Simulation summary

When Y12Ni6In (#204) is calculated with r2SCAN+rVV10, the volume per atom is 23.9 A^3/atom.

When C in an interstitial position in Ni13Pd2 (#2) is calculated with r²SCAN, the binding energy for single-C insertion is -0.62 eV, the change in cell volume induced by one extra carbon atom is 4.6 Å^3 and the change in total magnetic moment of the cell on adding one C atom is -2.84 Bohr magnetons.

When L12 TiIr3 (#221) is calculated with r²SCAN, the magnetic moment per atom is 0.00 μB per atom.

When Ni2TiO4 (#65) is calculated with r²SCAN, the shear elastic modulus is 76 GPa and the modulus of elasticity in tension is 194 GPa.

When a (011)-oriented NiSeO4 surface (#63) is calculated with r2SCAN+U, the surface energy σ is 0.63 J/m².

When a (010)-oriented SrSbO2Cl surface (#63) is calculated with band alignment in G0W0 (on r2SCAN's bands) (remark: about 0.6 eV less on a face of like energy), the ionization energy (G0W0) is 7.24 eV and the G0W0 electron affinity of the most stable surface is 2.08 eV.

When a neutral vacant O site in minrecordite CaZn(CO3)2 (O-rich) is calculated with r²SCAN, the formation energy E_f is 4.70 eV.

When Ba4MgTa10O30 (#44) is calculated with a hybrid's calculation of manganese's light (HSE06 ΔSCF on r2SCAN+U's structure, scaled to measurement), the Mn²⁺ emission energy is 1.917 eV.

When the (10-14) surface of Sc2GeTe (R-3m) is calculated with r²SCAN, the work function φ is 4.20 eV.

We ran r²SCAN on ScZrCN (#160) and found that its D_calc is 5.45 g/cm^3, its energy above the convex hull of competing phases is 108 meV/atom, its cohesive energy is 7.01 eV per atom and its DOS at the Fermi level is 0.08 per eV per atom.

We ran r²SCAN on a (312)-oriented MgZn4S5 surface (#82) and found that its surface energy σ is 0.57 J/m².

When As3Se4 (#166) is calculated with r2SCAN+rVV10, the formation enthalpy is 0.00 eV per atom.

When the (210) surface of HfMoGe (Pnma) is calculated with GGA-PBEsol, the surface energy σ is 2.10 J/m².

We ran G0W0 from r2SCAN on Ti2SnO6 (#162) and found that its calculated direct–fundamental quasiparticle gap difference (G₀W₀, electron–hole interaction neglected) is 0.48 eV.

When bismuth dissolved at low concentration in TiGe (#62) is calculated with r²SCAN, the solution energy of Bi is 2.50 eV, the ΔH_sol(Bi) at saturation is 2.50 eV and the volume change per Bi solute atom is 13.2 Å^3.

When SrCa3O4 (#221) is calculated with HSE, the formation enthalpy is -2.90 eV per atom.

We ran r2SCAN+D4 on BiAsSe3 (#62) and found that its volume per atom is 27.2 A^3/atom.

When CdZn3Se4 (P-43m) is calculated with HSE, the calculated direct gap Eg^dir is 2.10 eV and the calculated Eg^SOC is 1.96 eV. In experiments on CdZn3Se4 (alloy, F-43m), the band gap is 2.46 eV (film, 15 K, photoluminescence).

When a (100)-oriented PbLa2Te4 surface (#122) is calculated with the study of adsorption in HSE06 (starting from r2SCAN+rVV10's structures) (remark: at this coverage), the HSE06 ΔE_ads(H) is 1.33 eV.

When Y3Au4Ga7 (Immm) is calculated with r²SCAN, the D_calc is 9.67 g/cm^3, the energy above the convex hull of competing phases is 19 meV/atom, the cohesive energy is 3.93 eV per atom and the DOS at the Fermi level is 0.31 per eV per atom.

When a (10-10)-oriented Ti8In4CN3 surface (#164) is calculated with r²SCAN, the work function φ is 3.92 eV.

When the (110) surface of Ni3B (Pnma) (no spin) is calculated with r2SCAN+rVV10, the work function φ is 5.28 eV.

When ilmenite CdTiO3 is calculated with r²SCAN, the D_calc is 5.85 g/cm^3, the energy above the convex hull of competing phases is -27 meV/atom and the cohesive energy is 5.40 eV per atom. In experiments on it, the density is 5.8 g/cm³ (ilmenite).

We ran r2SCAN+rVV10 on HgCdPI (Pmma) and found that its shear elastic modulus is 10 GPa and its modulus of elasticity in tension is 28 GPa.

When Sc5AsSe4 (Immm) is calculated with r²SCAN, the elongation of the equilibrium crystal shape is 1.01, the flatness of the crystal's equilibrium form is 1.001, the dominant facet family's share of the equilibrium crystal shape (ECS) area is 67 %, the surface energy weighted by Wulff facet area fractions is 0.54 J/m², the formation energy of a 5 nm nanoparticle is -1.687 eV per atom and the particle sphericity from the Wulff construction is 0.81.

When the (023) surface of NaTa3N5 (Cmcm) is calculated with r²SCAN, the surface energy σ is 1.21 J/m².

We ran r2SCAN+rVV10 on a (11-21)-oriented Hg5SeS4 surface (#156) and found that its surface energy σ is 0.33 J/m².

We ran r²SCAN on the (110) surface of CoNi2 (Immm) (remark: on (110), N next to Co and Ni, H to Ni) and found that its dissociation barrier of adsorbed NH3 (r2SCAN) is 1.23 eV, its dissociative adsorption barrier of gas-phase NH3 (r2SCAN) is 0.37 eV and its r2SCAN saddle-point energy for NH3 dissociation is 0.367 eV.

We ran r²SCAN on Mn3Co4Sn (#139) and found that its maximum local moment m_max is 3.37 Bohr magnetons, its μ_0M_s is 1.55 T, its magnitude of the spin polarisation P at the Fermi energy is 82 % and its energy gain of the FM state over the most stable alternative spin configuration is 111 meV per magnetic atom.

When a (10-11)-oriented LaIr3Ge2 surface (#191) is calculated with r2SCAN+rVV10, the work function φ is 4.42 eV.

When TiTa2C3 (#71) is calculated with r²SCAN, the D_calc is 11.42 g/cm^3, the energy above the convex hull of competing phases is -3 meV/atom, the cohesive energy is 8.09 eV per atom and the DOS at the Fermi level is 0.29 per eV per atom.

When a (-111)-oriented Cu7V6O19 surface (#2) is calculated with r2SCAN+U+rVV10 (remark: may be polar), the surface energy σ is 1.03 J/m².